Relaxed structures from a DFT study of Ni on Hf's site in HfSiO4 (I41/amd)

They can include metastable forms and reference structures, such as a clean host or a free molecule. Learned potentials proposed many of the starting structures, and made any amorphous part.

A periodic cell (Hf15NiO64Si16, charge +1, atomic moments summing to 4.7 μB), relaxed in r2SCAN with forces of up to 0.17 eV/Å left:
96
Lattice="6.5812 -6.5812 5.9708 6.5812 6.5812 5.9708 -6.5812 -6.5812 5.9708" pbc="T T T"
O -1.217 -1.648 2.663
O 1.219 -1.649 2.664
Si 0 -1.649 3.741
Hf 3.287 1.64 3.738
O 3.318 -2.864 4.162
O 3.32 -0.435 4.162
O 0 -2.866 4.819
O 0 -0.433 4.821
Hf 0 -4.938 5.227
Si 3.343 -1.649 5.248
O -4.5 -4.957 5.645
O 4.5 -4.958 5.644
O -2.067 -4.942 5.644
O 2.068 -4.941 5.643
O 2.068 1.643 5.644
O 4.5 1.661 5.644
O 2.097 -1.649 6.305
O 4.545 -1.649 6.355
Si -3.284 -4.946 6.725
Si 3.284 -4.946 6.724
Hf 0 -1.648 6.725
Si 3.284 1.647 6.724
Hf 6.582 4.934 6.729
Ni 6.581 -1.655 6.785
O 0.001 -6.159 7.144
O 6.581 -6.143 7.144
O 0 -3.722 7.144
O 6.58 -3.7 7.093
O 6.58 0.401 7.089
O 6.581 2.847 7.146
O -3.287 -6.163 7.805
O 3.287 -6.162 7.805
O -3.274 -3.73 7.804
O 3.275 -3.731 7.805
O 3.275 0.433 7.805
O 3.289 2.863 7.806
Hf -3.296 -8.231 8.219
Hf 3.297 -8.23 8.22
Si 0 -4.941 8.221
Si 6.582 -4.898 8.202
Hf 3.287 -1.649 8.192
Si 6.582 1.598 8.2
O -1.219 -8.232 8.619
O 1.22 -8.232 8.62
O -1.216 -1.649 8.626
O 1.214 -1.649 8.625
O 5.355 -1.65 8.667
O 7.802 -1.65 8.66
O -1.214 -4.947 9.306
O 1.214 -4.946 9.305
O 5.367 -4.921 9.288
O 7.796 -4.921 9.288
O 5.367 1.62 9.286
O 7.796 1.621 9.287
Si 0 -8.231 9.688
Hf 3.294 -4.94 9.712
Si 0 -1.648 9.709
Si 6.581 -1.65 9.723
Hf 3.292 1.642 9.712
Hf 9.87 1.643 9.709
O 3.266 -9.446 10.131
O 3.264 -7.015 10.132
O 3.299 -2.863 10.114
O 9.861 -2.863 10.114
O 3.299 -0.435 10.114
O 9.861 -0.436 10.114
O -0.001 -9.459 10.738
O -0.001 -6.99 10.723
O 0 -2.861 10.795
O 6.583 -2.869 10.793
O 0 -0.435 10.795
O 6.583 -0.431 10.793
Hf 0.001 -11.529 11.233
Si 3.241 -8.23 11.217
Hf 0.002 -4.926 11.234
Hf 6.581 -4.942 11.2
Si 3.292 -1.649 11.199
Si 9.871 -1.649 11.199
O 2.082 -4.921 11.616
O 4.513 -4.937 11.615
O 2.038 -8.231 12.323
O 4.486 -8.231 12.275
O 2.073 -1.65 12.276
O 4.508 -1.649 12.277
O 8.655 -1.65 12.279
O 11.09 -1.649 12.275
Si 3.297 -4.934 12.696
Hf 6.582 -1.65 12.689
O 6.582 -6.157 13.116
O 6.582 -3.721 13.115
O 3.306 -6.15 13.775
O 3.293 -3.717 13.776
Hf 3.293 -8.23 14.161
Si 6.581 -4.938 14.192
O 5.368 -4.93 15.278
O 7.795 -4.93 15.277

A periodic cell (Hf15NiO64Si16, charge -1, atomic moments summing to 2.9 μB), relaxed in r2SCAN with forces of up to 0.12 eV/Å left:
96
Lattice="6.5812 -6.5812 5.9708 6.5812 6.5812 5.9708 -6.5812 -6.5812 5.9708" pbc="T T T"
O -1.247 -1.635 2.625
O 1.197 -1.634 2.626
Si -0.025 -1.64 3.696
Hf 3.276 1.658 3.697
O 3.289 -2.853 4.124
O 3.305 -0.423 4.118
O -0.025 -2.86 4.768
O -0.025 -0.429 4.784
Hf -0.025 -4.931 5.182
Si 3.328 -1.636 5.211
O -4.525 -4.941 5.603
O -2.096 -4.928 5.606
O 2.046 -4.926 5.606
O 4.475 -4.944 5.601
O 2.044 1.651 5.611
O 4.469 1.671 5.596
O 2.072 -1.634 6.262
O 4.514 -1.631 6.324
Si -3.315 -4.93 6.685
Si 3.265 -4.93 6.685
Hf -0.026 -1.639 6.68
Si 3.266 1.657 6.684
Hf 6.557 4.934 6.678
Ni 6.556 -1.742 6.849
O 6.555 0.401 7.047
O 6.556 -6.152 7.106
O -0.024 -6.141 7.119
O -0.026 -3.707 7.069
O 6.555 -3.729 7.085
O 6.556 2.86 7.12
O -3.31 -6.148 7.764
O 3.257 -6.147 7.764
O -3.323 -3.714 7.761
O 3.277 -3.715 7.761
O 3.253 0.448 7.769
O 3.276 2.873 7.765
Si 6.557 1.592 8.149
Hf -3.305 -8.219 8.185
Hf 3.254 -8.219 8.188
Si -0.025 -4.902 8.178
Si 6.556 -4.925 8.177
Hf 3.283 -1.636 8.156
O -1.24 -8.26 8.577
O 1.189 -8.264 8.574
O 5.33 -1.655 8.639
O 7.78 -1.657 8.638
O -1.242 -1.639 8.584
O 1.191 -1.64 8.582
O -1.26 -4.844 9.227
O 1.21 -4.84 9.225
O 5.34 -4.934 9.264
O 7.772 -4.933 9.264
O 5.343 1.619 9.251
O 7.769 1.62 9.252
Si -0.025 -8.184 9.679
Hf 3.255 -4.922 9.671
Si -0.025 -1.63 9.671
Si 6.556 -1.646 9.692
Hf 3.265 1.655 9.672
Hf 9.846 1.654 9.667
O 3.244 -9.434 10.093
O 3.226 -7.003 10.089
O 3.277 -2.85 10.082
O 9.837 -2.85 10.082
O 3.266 -0.418 10.082
O 9.843 -0.419 10.081
O -0.02 -6.844 10.518
O -0.024 -0.404 10.743
O -0.027 -9.395 10.76
O 6.556 -2.862 10.769
O -0.027 -2.839 10.762
O 6.558 -0.427 10.768
Hf -0.023 -11.461 11.188
Si 3.204 -8.217 11.181
Hf -0.023 -4.968 11.172
Hf 6.554 -4.934 11.166
Si 3.266 -1.635 11.16
Si 9.846 -1.635 11.16
O 2.061 -4.908 11.568
O 4.487 -4.931 11.583
O 4.459 -8.215 12.232
O 2.053 -1.637 12.242
O 4.483 -1.633 12.239
O 8.631 -1.636 12.24
O 11.06 -1.635 12.241
O 2.018 -8.215 12.294
Si 3.265 -4.924 12.656
Hf 6.556 -1.645 12.678
O 6.557 -6.15 13.08
O 6.555 -3.724 13.062
O 3.276 -6.135 13.74
O 3.258 -3.706 13.736
Hf 3.246 -8.217 14.123
Si 6.556 -4.926 14.154
O 5.34 -4.911 15.232
O 7.772 -4.909 15.231

A periodic cell (Hf15NiO64Si16, charge -1, atomic moments summing to 1 μB), relaxed in r2SCAN with forces of up to 0.13 eV/Å left:
96
Lattice="6.5812 -6.5812 5.9708 6.5812 6.5812 5.9708 -6.5812 -6.5812 5.9708" pbc="T T T"
O -1.239 -1.636 2.603
O 1.188 -1.635 2.603
Si -0.025 -1.637 3.683
Hf 3.271 1.656 3.695
O 3.291 -2.85 4.112
O 3.294 -0.424 4.112
O -0.026 -2.856 4.757
O -0.026 -0.419 4.759
Hf -0.026 -4.925 5.194
Si 3.33 -1.637 5.21
O -4.531 -4.92 5.598
O -2.1 -4.922 5.608
O 2.051 -4.923 5.607
O 4.481 -4.919 5.598
O 2.051 1.649 5.607
O 4.482 1.646 5.597
O 2.063 -1.637 6.253
O 4.505 -1.637 6.327
Si -3.323 -4.923 6.682
Si 3.272 -4.923 6.682
Hf -0.026 -1.635 6.67
Si 3.273 1.65 6.681
Hf 6.558 4.946 6.673
O -0.025 -6.128 7.112
O 6.555 -6.049 7.097
O -0.024 -3.7 7.071
O 6.556 -3.576 7.109
Ni 6.558 -1.637 7.102
O 6.556 0.301 7.108
O 6.556 2.777 7.099
O -3.324 -6.143 7.76
O 3.274 -6.142 7.761
O -3.319 -3.713 7.765
O 3.268 -3.714 7.765
O 3.268 0.441 7.764
O 3.277 2.869 7.76
Hf -3.3 -8.219 8.179
Hf 3.249 -8.219 8.182
Si -0.025 -4.9 8.173
Si 6.557 -4.829 8.177
Hf 3.28 -1.637 8.154
Si 6.557 1.555 8.176
O -1.243 -8.221 8.554
O 1.192 -8.22 8.554
O -1.239 -1.638 8.582
O 1.189 -1.637 8.582
O 5.321 -1.636 8.688
O 7.793 -1.635 8.691
O -1.254 -4.853 9.23
O 1.204 -4.854 9.229
O 5.34 -4.879 9.261
O 7.772 -4.879 9.262
O 5.34 1.603 9.261
O 7.772 1.603 9.262
Si -0.025 -8.218 9.668
Hf 3.26 -4.924 9.67
Si -0.025 -1.636 9.674
Si 6.556 -1.637 9.742
Hf 3.258 1.651 9.668
Hf 9.854 1.652 9.664
O 3.239 -9.432 10.083
O 3.237 -7.004 10.083
O 3.258 -2.856 10.087
O 9.857 -2.856 10.087
O 3.257 -0.417 10.087
O 9.858 -0.417 10.088
O -0.026 -6.893 10.546
O -0.025 -9.534 10.558
O 6.556 -2.859 10.8
O -0.026 -2.85 10.764
O -0.026 -0.421 10.763
O 6.555 -0.416 10.801
Hf -0.024 -11.438 11.134
Hf -0.023 -4.994 11.136
Si 3.2 -8.218 11.181
Hf 6.555 -4.93 11.166
Si 3.259 -1.636 11.158
Si 9.854 -1.636 11.159
O 2.049 -4.936 11.569
O 4.481 -4.932 11.579
O 4.466 -8.219 12.224
O 2.045 -1.636 12.241
O 4.476 -1.636 12.236
O 8.637 -1.636 12.237
O 11.068 -1.636 12.242
O 2.023 -8.217 12.297
Si 3.259 -4.931 12.653
Hf 6.555 -1.639 12.692
O 6.556 -6.155 13.046
O 6.557 -3.729 13.08
O 3.264 -6.141 13.735
O 3.254 -3.711 13.73
Hf 3.25 -8.217 14.124
Si 6.556 -4.953 14.145
O 5.327 -4.993 15.202
O 7.786 -4.994 15.201

A periodic cell (Hf15NiO64Si16, charge -1, atomic moments summing to 2.9 μB), relaxed in r2SCAN with forces of up to 0.25 eV/Å left:
96
Lattice="6.5812 -6.5812 5.9708 6.5812 6.5812 5.9708 -6.5812 -6.5812 5.9708" pbc="T T T"
O -1.214 -1.648 2.658
O 1.214 -1.648 2.656
Si 0 -1.648 3.739
Hf 3.291 1.653 3.733
O 3.304 -2.861 4.143
O 3.3 -0.431 4.142
O 0 -2.87 4.807
O 0 -0.425 4.808
Hf 0.001 -4.953 5.218
Si 3.329 -1.646 5.239
O -4.5 -4.938 5.636
O -2.071 -4.935 5.635
O 2.071 -4.934 5.636
O 4.502 -4.939 5.64
O 2.071 1.644 5.637
O 4.5 1.642 5.639
O 2.081 -1.649 6.289
O 4.516 -1.638 6.338
Ni 6.583 -1.635 6.51
Si -3.287 -4.938 6.717
Si 3.287 -4.938 6.718
Hf 0.003 -1.647 6.731
Si 3.287 1.645 6.718
Hf 6.58 4.935 6.726
O 0.002 -6.155 7.136
O 6.582 -6.128 7.142
O -0.002 -3.725 7.132
O 6.584 -3.694 7.059
O 6.582 0.393 7.058
O 6.583 2.827 7.138
O -3.294 -6.157 7.793
O 3.291 -6.158 7.793
O -3.274 -3.733 7.803
O 3.276 -3.731 7.802
O 3.27 0.44 7.804
O 3.295 2.866 7.793
Hf -3.294 -8.226 8.213
Hf 3.294 -8.228 8.209
Si 0 -4.938 8.213
Si 6.58 -4.867 8.187
Hf 3.344 -1.645 8.201
Si 6.583 1.568 8.186
O -1.216 -8.221 8.602
O 1.217 -8.233 8.602
O -1.215 -1.645 8.617
O 1.218 -1.646 8.62
O 5.296 -1.644 8.748
O 7.872 -1.648 8.756
O -1.215 -4.951 9.293
O 1.214 -4.947 9.293
O 5.367 -4.9 9.279
O 7.794 -4.899 9.278
O 5.368 1.603 9.277
O 7.797 1.604 9.277
Si 0.001 -8.227 9.668
Hf 3.288 -4.929 9.699
Si 0 -1.645 9.699
Si 6.581 -1.647 9.694
Hf 3.289 1.637 9.7
Hf 9.875 1.637 9.706
O 3.28 -9.441 10.114
O 3.28 -7.012 10.113
O 3.252 -2.875 10.135
O 9.916 -2.877 10.135
O 3.251 -0.417 10.136
O 9.915 -0.416 10.134
O -0.007 -9.44 10.738
O 0.009 -7.015 10.742
O -0.001 -2.861 10.791
O 6.577 -2.859 10.808
O 0.001 -0.431 10.792
O 6.579 -0.436 10.808
Hf -0.001 -11.511 11.216
Si 3.254 -8.226 11.211
Hf -0.003 -4.941 11.211
Hf 6.582 -4.922 11.189
Si 3.275 -1.646 11.192
Si 9.888 -1.646 11.19
O 2.08 -4.935 11.609
O 4.509 -4.94 11.606
O 2.068 -8.224 12.31
O 4.502 -8.228 12.261
O 2.067 -1.649 12.288
O 4.496 -1.646 12.268
O 8.666 -1.646 12.264
O 11.096 -1.645 12.288
Si 3.294 -4.936 12.688
Hf 6.582 -1.646 12.659
O 6.583 -6.148 13.103
O 6.579 -3.718 13.107
O 3.308 -6.141 13.774
O 3.289 -3.716 13.765
Hf 3.241 -8.228 14.176
Si 6.582 -4.934 14.184
O 5.367 -4.924 15.264
O 7.795 -4.921 15.265

A periodic cell (Hf41NiO168Si42, charge -2, atomic moments summing to 2 μB), relaxed in r2SCAN:
252
Lattice="-13.1625 0 5.9708 -6.5812 -13.1625 0 3.2906 3.2906 14.927" pbc="T T T"
O -4.508 -8.215 0.363
Si -3.289 -4.934 0.748
O -6.582 -10.322 1.114
O -6.581 -12.754 1.193
O -9.871 -12.74 1.823
O -3.277 -6.137 1.838
O -3.293 -3.712 1.823
Si -6.582 -11.482 2.223
Si -6.582 -4.978 2.222
Hf -3.29 -1.645 2.242
O -1.219 -1.651 2.658
O -5.363 -1.641 2.656
O -7.899 -8.226 2.843
O -5.265 -8.226 2.844
O -11.95 -11.532 3.321
O -7.794 -11.505 3.327
O -7.794 -4.953 3.323
O -5.37 -4.954 3.323
Hf -9.866 -11.503 3.731
Si -6.583 -8.228 3.734
Hf -9.868 -4.952 3.732
Hf -3.297 -4.949 3.73
Si -6.581 -1.65 3.732
O -9.872 -2.865 4.145
O -3.291 -2.864 4.147
O -3.289 -0.428 4.146
O -9.929 -9.463 4.177
O -9.93 -6.992 4.177
O -3.239 -6.99 4.177
O -13.15 -9.444 4.807
O -13.151 -7.006 4.807
O -6.581 -2.865 4.811
O -6.584 -0.432 4.813
O 0 -0.428 4.815
O -6.584 -9.442 4.855
O -6.584 -7.014 4.854
Hf -13.163 -11.513 5.222
Hf -6.583 -11.496 5.219
Si -9.897 -8.228 5.227
Hf -6.582 -4.959 5.218
Hf -13.162 -4.932 5.225
Si -9.872 -1.648 5.223
Si -3.29 -1.646 5.223
O -17.654 -11.532 5.627
O -15.23 -11.516 5.641
O -11.094 -11.534 5.646
O -8.657 -11.522 5.644
O -11.094 -4.918 5.647
O -8.658 -4.931 5.642
O -4.505 -4.93 5.641
O -2.066 -4.92 5.646
O -15.23 -8.228 6.273
O -11.103 -8.227 6.326
O -8.677 -8.228 6.31
O -4.497 -8.227 6.31
O -11.085 -1.649 6.306
O -8.655 -1.648 6.303
O -4.506 -1.645 6.304
O -2.073 -1.646 6.304
Si -16.451 -11.517 6.719
Si -9.875 -11.521 6.718
Hf -13.191 -8.225 6.722
Hf -6.588 -8.226 6.704
Si -9.874 -4.931 6.719
Si -3.288 -4.932 6.716
Hf -6.581 -1.65 6.712
Hf -13.164 -1.625 6.715
O -13.164 -10.306 7.131
O -6.584 -10.302 7.145
O -6.588 -6.151 7.139
O -13.163 -6.145 7.131
O -13.164 -3.712 7.132
O -6.586 -3.716 7.13
O -6.584 0.424 7.134
O 0 0.425 7.136
O -16.444 -10.314 7.808
O -9.877 -10.307 7.801
O -9.877 -6.147 7.801
O -3.287 -6.15 7.794
O -9.869 -3.717 7.802
O -3.289 -3.715 7.795
O -9.872 0.423 7.794
O -3.291 0.426 7.799
Si -13.166 -11.52 8.211
Hf -16.539 -8.225 8.193
Hf -9.884 -8.227 8.205
Hf -3.296 -8.227 8.21
Si -13.164 -4.928 8.21
Si -6.585 -4.932 8.209
Hf -9.874 -1.641 8.212
Hf -3.29 -1.646 8.213
Si -0.001 1.641 8.214
O -14.393 -8.227 8.609
O -11.954 -8.227 8.635
O -7.809 -8.228 8.623
O -5.369 -8.228 8.623
O -11.942 -1.652 8.63
O -7.798 -1.646 8.622
O -5.366 -1.644 8.622
O -1.213 -1.645 8.622
O -18.533 -11.505 9.298
O -14.378 -11.526 9.294
O -11.947 -11.518 9.29
O -14.375 -4.923 9.294
O -11.945 -4.933 9.29
O -7.8 -4.931 9.291
O -5.365 -4.93 9.278
O -1.218 1.638 9.294
O 1.215 1.641 9.294
Hf -16.463 -11.501 9.702
Si -13.189 -8.227 9.696
Si -6.589 -8.228 9.697
Hf -9.868 -4.936 9.706
Hf -3.286 -4.938 9.695
Si -13.162 -1.642 9.704
Si -6.582 -1.645 9.702
Si 0.004 -1.644 9.702
Hf -3.292 1.643 9.706
O -16.402 -9.462 10.148
O -9.875 -9.447 10.119
O -9.875 -7.01 10.119
O -3.29 -7.018 10.109
O -9.869 -2.861 10.12
O -3.288 -2.853 10.11
O -9.87 -0.427 10.116
O -3.291 -0.428 10.11
O -13.175 -9.443 10.783
O -6.592 -9.446 10.776
O -13.174 -7.011 10.782
O -6.589 -7.011 10.776
O -13.158 -2.86 10.784
O -6.585 -2.862 10.777
O -6.585 -0.428 10.779
O 0.008 -0.426 10.778
Si -16.443 -8.226 11.196
Si -9.872 -8.228 11.196
Si -3.291 -8.231 11.199
Hf -13.163 -4.936 11.193
Hf -6.57 -4.938 11.197
Si -9.867 -1.641 11.196
Si -3.289 -1.64 11.199
Hf -6.586 1.645 11.196
Hf -0.001 1.647 11.2
O -17.67 -11.524 11.614
O -15.234 -11.532 11.618
O -11.085 -4.937 11.608
O -8.654 -4.938 11.61
O -4.502 -4.936 11.561
O -2.069 -4.937 11.559
O -4.509 1.637 11.611
O -2.078 1.637 11.612
O 2.075 1.656 11.613
O -15.234 -8.227 12.293
O -11.091 -8.231 12.273
O -8.656 -8.228 12.274
O -4.52 -8.248 12.256
O -11.085 -1.643 12.275
O -8.652 -1.644 12.276
O -4.516 -1.623 12.259
O -2.062 -1.62 12.259
Si -3.284 -4.94 12.648
Hf -13.167 -8.226 12.688
Hf -6.57 -8.219 12.689
Si -9.869 -4.939 12.691
Hf -6.57 -1.653 12.69
Hf -0.008 -1.653 12.691
Hf -13.16 -1.641 12.684
Si -9.873 1.64 12.69
Si -3.294 1.629 12.695
O -13.162 -10.301 13.103
O -6.59 -10.302 13.099
O -13.149 -6.151 13.098
O -6.561 -6.147 13.094
O -13.147 -3.717 13.099
O -6.565 -3.724 13.091
O -6.586 0.43 13.1
O 0.006 0.431 13.099
O -3.287 -6.201 13.643
O -3.287 -3.671 13.64
O -16.453 -10.306 13.77
O -9.875 -10.307 13.764
O -9.876 -6.159 13.764
O -9.874 -3.718 13.764
O -9.873 0.426 13.772
O -3.293 0.419 13.78
Hf -9.87 -8.232 14.181
Hf -3.291 -8.168 14.22
Si -13.145 -4.934 14.18
Si -6.544 -4.934 14.195
Hf -3.289 -1.692 14.211
Hf -9.868 -1.649 14.183
Si -6.583 1.643 14.181
Si -0.001 1.646 14.18
O -14.377 -8.228 14.597
O -11.945 -8.23 14.591
O -7.804 -8.226 14.596
O -5.38 -8.242 14.583
O -11.943 -1.643 14.592
O -7.801 -1.647 14.597
O -5.378 -1.633 14.585
O -1.202 -1.633 14.584
O -14.37 -4.934 15.244
O -7.804 -4.938 15.228
O -11.931 -4.936 15.261
O -5.363 -4.924 15.291
O -7.8 1.645 15.26
O -5.368 1.645 15.261
O -1.218 1.646 15.259
O 1.213 1.645 15.261
Ni -3.29 -4.88 15.354
Si -13.16 -8.229 15.674
Si -6.583 -8.228 15.675
Hf -9.841 -4.94 15.684
Si -6.582 -1.644 15.676
Hf -9.874 1.649 15.678
Hf -3.291 1.625 15.674
O -3.29 -2.851 16.039
O -9.875 -9.451 16.086
O -16.453 -9.445 16.081
O -9.873 -7.019 16.086
O -9.871 -2.856 16.087
O -9.873 -0.426 16.091
O -3.291 -0.419 16.113
O -13.155 -9.447 16.749
O -13.153 -7.011 16.748
O -13.155 -2.861 16.747
O -6.582 -0.421 16.75
O -6.592 -7.023 16.763
O -6.595 -2.847 16.766
Si -9.874 -8.235 17.167
Hf -13.156 -4.937 17.168
Hf -6.497 -4.936 17.151
Si -9.873 -1.643 17.17
Hf -6.581 1.644 17.171
O -11.079 -4.936 17.583
O -8.645 -4.937 17.564
O -4.509 1.647 17.582
O -8.657 1.654 17.583
O -15.225 -8.248 18.227
O -11.092 -8.229 18.245
O -11.092 -1.644 18.245
O -8.659 -1.632 18.25
Hf -13.174 -8.22 18.662
Si -9.85 -4.934 18.653
Si -9.872 1.665 18.669
O -13.178 -6.148 19.065
O -13.175 -3.723 19.062
O -6.576 2.858 19.071
O -9.875 0.436 19.737
O -9.871 2.874 19.753
Si -13.197 -4.934 20.165
O -11.941 -1.645 20.567

A periodic cell (Hf41NiO168Si42, atomic moments summing to 1.9 μB), relaxed in r2SCAN with forces of up to 0.13 eV/Å left:
252
Lattice="-13.1625 0 5.9708 -6.5812 -13.1625 0 3.2906 3.2906 14.927" pbc="T T T"
O -4.615 -8.182 0.34
Si -3.293 -4.94 0.739
O -6.579 -10.32 1.131
O -6.579 -12.748 1.178
O -9.876 -12.736 1.827
O -3.287 -6.152 1.825
O -3.295 -3.724 1.821
Si -6.58 -11.495 2.234
Si -6.581 -5.054 2.209
Hf -3.289 -1.65 2.234
O -5.366 -1.664 2.643
O -1.216 -1.656 2.653
O -7.878 -8.227 2.84
O -5.291 -8.227 2.838
O -11.948 -11.525 3.318
O -7.796 -11.514 3.327
O -7.794 -5.01 3.303
O -5.369 -5.01 3.303
Hf -9.869 -11.52 3.729
Hf -9.87 -4.938 3.723
Hf -3.293 -4.939 3.718
Si -6.581 -1.661 3.725
Si -6.585 -8.248 3.782
O -3.271 -7.012 4.15
O -9.866 -2.865 4.14
O -3.295 -2.869 4.14
O -3.291 -0.435 4.14
O -9.905 -9.454 4.156
O -9.902 -7.012 4.151
O -13.176 -9.444 4.808
O -13.176 -7.016 4.807
O -6.581 -2.88 4.798
O -6.582 -0.442 4.803
O 0.003 -0.441 4.813
O -6.586 -9.464 4.859
O -6.585 -7.026 4.858
Hf -13.164 -11.525 5.217
Hf -6.581 -11.532 5.229
Si -9.891 -8.234 5.229
Hf -13.165 -4.933 5.218
Hf -6.583 -4.948 5.214
Si -3.29 -1.652 5.219
Si -9.87 -1.648 5.22
O -17.662 -11.529 5.636
O -15.236 -11.514 5.634
O -11.093 -11.521 5.636
O -8.657 -11.522 5.638
O -11.089 -4.939 5.636
O -8.656 -4.94 5.629
O -4.507 -4.939 5.628
O -2.07 -4.938 5.63
O -15.317 -8.23 6.297
O -11.109 -8.229 6.308
O -8.67 -8.232 6.306
O -4.508 -8.232 6.304
O -4.507 -1.651 6.298
O -2.073 -1.652 6.299
O -11.085 -1.649 6.302
O -8.653 -1.649 6.299
Si -16.45 -11.518 6.718
Si -9.875 -11.518 6.714
Hf -13.194 -8.23 6.705
Hf -6.588 -8.237 6.739
Si -9.872 -4.939 6.713
Si -3.288 -4.938 6.704
Hf -13.161 -1.641 6.716
Hf -6.581 -1.649 6.711
O -13.173 -10.302 7.124
O -6.583 -10.311 7.148
O -13.17 -6.158 7.124
O -6.588 -6.154 7.134
O -13.16 -3.725 7.125
O -6.586 -3.721 7.119
O -6.582 0.426 7.123
O 0.002 0.419 7.135
O -16.46 -10.302 7.796
O -9.874 -10.303 7.797
O -9.871 -6.156 7.794
O -3.29 -6.154 7.785
O -9.867 -3.723 7.793
O -3.288 -3.721 7.786
O -9.868 0.427 7.797
O -3.29 0.427 7.79
Si -13.167 -11.519 8.205
Hf -16.474 -8.229 8.198
Hf -9.884 -8.229 8.21
Hf -3.289 -8.231 8.215
Si -13.163 -4.941 8.204
Si -6.585 -4.933 8.203
Hf -9.871 -1.647 8.206
Hf -3.288 -1.643 8.202
Si 0.001 1.633 8.219
O -14.39 -8.231 8.606
O -11.959 -8.23 8.616
O -7.802 -8.231 8.629
O -5.368 -8.227 8.627
O -11.942 -1.655 8.622
O -1.212 -1.65 8.615
O -7.796 -1.649 8.615
O -5.363 -1.647 8.615
O -18.529 -11.513 9.301
O -14.381 -11.521 9.287
O -11.949 -11.516 9.283
O -14.378 -4.94 9.285
O -11.945 -4.944 9.285
O -7.798 -4.933 9.287
O -5.365 -4.931 9.273
O -1.217 1.637 9.296
O 1.218 1.637 9.297
Hf -16.457 -11.52 9.702
Si -13.177 -8.231 9.693
Si -6.585 -8.228 9.708
Hf -9.87 -4.937 9.699
Hf -3.283 -4.939 9.667
Si -13.16 -1.653 9.699
Si -6.58 -1.645 9.695
Si 0.005 -1.647 9.695
Hf -3.294 1.645 9.699
O -16.43 -9.454 10.125
O -9.876 -9.442 10.114
O -9.874 -7.011 10.112
O -3.289 -7.013 10.096
O -9.867 -2.867 10.112
O -3.287 -2.863 10.111
O -9.871 -0.433 10.114
O -3.29 -0.426 10.091
O -13.172 -9.445 10.777
O -6.575 -9.442 10.788
O -13.172 -7.016 10.775
O -6.589 -7.008 10.782
O -13.158 -2.871 10.777
O -6.578 -2.862 10.774
O -6.587 -0.428 10.773
O 0.009 -0.43 10.774
Si -16.45 -8.234 11.198
Si -9.87 -8.226 11.194
Si -3.29 -8.211 11.202
Hf -13.156 -4.942 11.188
Hf -6.576 -4.935 11.187
Si -9.867 -1.65 11.192
Si -3.289 -1.633 11.18
Hf -6.583 1.643 11.19
Hf 0.001 1.644 11.2
O -17.669 -11.521 11.615
O -15.235 -11.519 11.611
O -4.503 -4.969 11.556
O -2.066 -4.968 11.555
O -11.077 -4.941 11.609
O -8.641 -4.94 11.608
O -4.508 1.643 11.606
O -2.076 1.645 11.608
O 2.076 1.655 11.612
O -15.237 -8.229 12.281
O -11.086 -8.226 12.274
O -8.653 -8.224 12.273
O -4.502 -8.185 12.285
O -11.082 -1.653 12.273
O -8.65 -1.65 12.271
O -4.51 -1.603 12.251
O -2.067 -1.602 12.25
Si -3.284 -4.912 12.609
Hf -13.16 -8.23 12.685
Hf -6.574 -8.22 12.695
Si -9.857 -4.94 12.686
Hf -13.157 -1.653 12.682
Hf -6.574 -1.643 12.681
Hf -0.002 -1.644 12.679
Si -9.869 1.644 12.692
Si -3.292 1.648 12.687
O -13.161 -10.301 13.1
O -6.581 -10.297 13.103
O -13.147 -6.157 13.091
O -6.528 -6.146 13.107
O -13.146 -3.725 13.091
O -6.531 -3.719 13.089
O -6.585 0.43 13.096
O 0.004 0.432 13.095
O -3.287 -3.629 13.586
O -16.454 -10.304 13.776
O -9.873 -10.301 13.768
O -9.848 -6.153 13.77
O -3.286 -6.074 13.774
O -9.846 -3.726 13.769
O -9.869 0.427 13.771
O -3.292 0.438 13.778
Hf -9.869 -8.233 14.181
Hf -3.289 -8.198 14.236
Si -13.14 -4.941 14.171
Si -6.484 -4.924 14.183
Hf -9.864 -1.647 14.178
Hf -3.289 -1.627 14.168
Si -6.581 1.644 14.178
Si 0 1.645 14.179
O -14.377 -8.226 14.592
O -11.943 -8.229 14.592
O -7.797 -8.222 14.593
O -5.369 -8.236 14.596
O -11.94 -1.652 14.588
O -7.794 -1.65 14.588
O -5.367 -1.642 14.581
O -1.212 -1.643 14.579
O -14.362 -4.939 15.24
Ni -3.289 -4.785 15.221
O -11.923 -4.94 15.252
O -7.714 -4.938 15.257
O -5.253 -4.891 15.27
O -7.797 1.645 15.261
O -5.364 1.64 15.258
O -1.219 1.638 15.257
O 1.214 1.643 15.262
Si -13.16 -8.229 15.671
Si -6.583 -8.227 15.676
Hf -9.84 -4.941 15.664
Si -6.577 -1.648 15.668
Hf -9.871 1.646 15.683
Hf -3.29 1.619 15.68
O -3.29 -2.951 16.006
O -9.873 -9.457 16.085
O -16.452 -9.438 16.101
O -9.863 -7.017 16.083
O -9.86 -2.867 16.082
O -3.291 -0.504 16.09
O -9.869 -0.432 16.085
O -13.15 -7.011 16.748
O -13.159 -2.865 16.742
O -6.578 -0.431 16.749
O -13.168 -9.443 16.753
O -6.575 -7.011 16.754
O -6.585 -2.86 16.754
Si -9.871 -8.237 17.163
Hf -13.153 -4.94 17.153
Hf -6.564 -4.937 17.159
Si -9.869 -1.65 17.163
Hf -6.583 1.643 17.164
O -11.086 -4.941 17.569
O -8.652 -4.941 17.568
O -4.506 1.628 17.57
O -8.655 1.651 17.583
O -11.09 -8.228 18.241
O -11.088 -1.651 18.24
O -8.656 -1.649 18.246
O -15.239 -8.185 18.255
Si -9.872 -4.94 18.65
Hf -13.167 -8.222 18.66
Si -9.871 1.66 18.665
O -13.208 -6.147 19.074
O -13.205 -3.721 19.056
O -6.58 2.86 19.067
O -9.872 0.436 19.738
O -9.87 2.878 19.746
Si -13.256 -4.925 20.151
O -11.947 -1.65 20.557
